| formula | symmetry | case | lab value | method | result |
|---|---|---|---|---|---|
| ullmannite-type NiSbSe | - | - | - | DFT (r2SCAN) | K_0 95 GPa |
| Sc3O2N | Immm | - | - | r²SCAN with the coupling to phonons | γ (r2SCAN) 6.04 mJ/(mol K²) |
| Ti₂TaSb₂ | P4/mbm | - | - | DFT (r2SCAN) | net spin moment 0.00 μB per atom |
| iridarsenite (iridium diarsenide) | - | - | - | DFT (r2SCAN) | phononic thermal conductivity κ_ph parallel to the crystallographic a axis at 300 K from the BTE at the r2SCAN level 28.15 W/mK; lattice thermal conductivity along the b axis at 300 K (BTE, r2SCAN) 30.81 W/mK; lattice thermal conductivity along [001] at 300 K obtained by solving the BTE with r2SCAN force constants 31.21 W/mK; MFP below which phonons contribute 50% of κ_lat at 300 K (r²SCAN, BTE) 136.1 nm; κ_L (avg., isotopically pure, 300 K, r2SCAN-BTE) 29.97 W/mK; four-phonon contribution to the total scattering rate of heat-carrying phonons at 300 K (BTE, r2SCAN) 2.2 % |
| Nb₂Cr₂C₃ | C2/m | (3 1 -1)-oriented surface | - | DFT (r2SCAN) | specific surface energy 1.90 J m-2 |
| CaMg₂Sb₂ | P-3m1 | - | - | a thermal average over PBEsol's bands (fitted to HSE06's, with spin-orbit coupling) | conductivity effective mass of holes from the HSE06 band structure 0.313 m₀ |
| ErFe₈Al₄ | I4/mmm | - | - | r²SCAN+DMFT at 600 K with a fixed double counting | relative change in resistivity for a tenfold reduction in the assumed scattering rate 8 %; thermoelectric power factor S²σ of the paramagnetic phase at 600 K from DMFT 0.1 μW/(cm K²); paramagnetic DMFT electronic thermal conductivity at 600 K 11.6 W/mK |
| Mg₂HgTe₃ | Cc | - | - | r²SCAN+rVV10 | modulus of elasticity in shear 13 GPa; modulus of elasticity in tension 35 GPa |
| Ag₂HgSiSe₄ | I-42m | - | - | hybrid DFT (HSE06) | theoretical minimum direct energy gap 0.99 eV; density 6.07 g/cm^3; signed distance to the hull of all other phases (positive above) 5 meV per atom |
| Ag2Ga2Te3Se | C2 | - | - | r²SCAN+rVV10 | modulus of elasticity in shear 17 GPa; modulus of elasticity in tension 46 GPa |
| Al₅As₃S₃ | Cm | start: r²SCAN, carriers: holes | - | G₀W₀@r²SCAN | m_h* (G0W0, lightest direction) 0.32 m₀; G0W0 hole effective mass along the heaviest direction 5.75 m₀; assured hole DOS mass m_dh from single-shot GW 0.70 m₀; hole Fermi-surface complexity factor from one-shot GW 1.8; assured Fermi surface complexity factor for holes from G0W0 1.8 |
| Mg₄Zr₃ | I4/mmm | - | - | r²SCAN, from the optical spectrum | Drude plasma frequency 3.77 eV |
| Ti3SnO8 | P2 | - | - | DFT (r2SCAN) | highest Γ-point phonon frequency without LO–TO splitting 804 cm^-1; Raman scattering efficiency of the strongest peak in the 120–400 cm⁻¹ range 237.1 10⁻⁹ per cm and steradian; integrated intensity of the strongest Raman peak between 120 and 400 cm⁻¹ relative to the whole spectrum 9 %; total Raman dS/dΩ (non-LO modes, 120–400 cm⁻¹) 1306.7 10⁻⁹ per cm and steradian |
| SrCu₂O₂ | I4₁/amd | - | band gap 3.3 eV, band gap 3.3 eV (298 K), density 5.51 g/cm³ (single crystal, direct density measurement) | r²SCANh | theoretical minimum direct energy gap 2.91 eV; theoretical band gap with SOC 2.87 eV; density 5.63 g/cm^3; signed distance to the hull of all other phases (positive above) 18 meV per atom |
| ordered Hg₀.₂₅Zn₀.₇₅O | Pmn2₁ | - | - | DFT (r2SCAN) | V/N 13.1 Å^3/atom |
| weberite-type calcium pyroantimonate | - | - | - | hybrid DFT (HSE06) | theoretical minimum direct energy gap 4.08 eV |
| CaY₂Te₄ | C2/m | (2 0 1)-oriented surface | - | DFT (r2SCAN) | VBM depth below vacuum 5.57 eV |
| Ti₄CN₃ | I4/mmm | double counting: following, bands: r2scan, kelvin: 600, wavelength: 633 | - | r²SCAN+DMFT at 600 K with no U on the anions, paramagnetic, from the conductivity under 0.5 eV | DMFT plasma energy from the partial conductivity sum rule with a cutoff of 0.5 eV 5.93 eV |
| Sc₄C₃ | I-43d | - | - | r²SCAN with the gap of HSE06, with independent particles | optical constant k of the film at 248 nm 2.02; n (film, λ = 248 nm) 2.58 |
| Nb3Au | Pm-3n | - | - | DFT (r2SCAN) | density 11.12 g/cm^3; signed distance to the hull of all other phases (positive above) 5 meV per atom; atomization energy per atom 5.81 eV per atom; electronic density of states at the Fermi level N(E_F) 1.39 per eV per atom |
| RhSn | P213 | - | - | DFT (PBEsol) | modulus of elasticity in shear 64 GPa; modulus of elasticity in tension 169 GPa |
| Sc3Co2Ge3 | Cmcm | - | - | DFT (PBEsol) | K_0 126 GPa |
| NaSb | P21/c | - | - | r²SCAN's bands fitted to HSE06's (with spin-orbit coupling) | E_g used (HSE06+SOC) 0.89 eV |
| ordered MgTe₀.₅Se₀.₅ | R3m | - | - | phonons at Γ and the response to a field (r²SCAN) | static dielectric constant used in AMSET 7.2; effective POP energy 38 meV |
| CuZn₂GaTe₄ | I-42m | - | - | r²SCAN+rVV10 | density 5.85 g/cm^3; signed distance to the hull of all other phases (positive above) 5 meV per atom; atomization energy per atom 2.99 eV per atom |
| LaOsGe3 | I4mm | - | - | DFT (r2SCAN) | formation enthalpy -0.56 eV per atom |
| Sb2AsS2 | C2/m | - | - | r²SCAN with independent particles and HSE06's gap, at long wavelengths | zero-frequency birefringence at the independent-particle level 0.232; long-wavelength refractive index (IPA) 4.16 |
| ordered ScSe₀.₈S₀.₂ | R-3m | spin-orbit: if heavy | - | DFT (r2SCAN) | Allen-Dynes logarithmic average frequency ω_ln (r2SCAN, any SOC correction included) 17.0 meV; clean-limit London penetration depth (r2SCAN, with any spin-orbit correction) 76 nm; clean-limit coherence length (r2SCAN, with any SOC correction) 262 nm; relative spread of the superconducting gap over the Fermi surface (r2SCAN, with any SOC correction) 82 %; electron–phonon coupling constant times mean square phonon energy 193 meV² |
| Sr₂Mg₃H₁₀ | C2/m | - | - | r²SCAN with independent particles and HSE06's gap, at long wavelengths | zero-frequency birefringence at the independent-particle level 0.016; long-wavelength refractive index (IPA) 1.94 |
| Ca4Bi3 | I-43d | - | - | r²SCAN+rVV10 | density 5.93 g/cm^3; signed distance to the hull of all other phases (positive above) 0 meV per atom; atomization energy per atom 3.39 eV per atom; electronic density of states at the Fermi level N(E_F) 0.72 per eV per atom |
| chalcopyrite BeGeP₂ | - | - | - | DFT (r2SCAN) | K_0 91 GPa |
| Ta₆Mo | C2/m | - | - | DFT (r2SCAN) | V/N 17.6 Å^3/atom |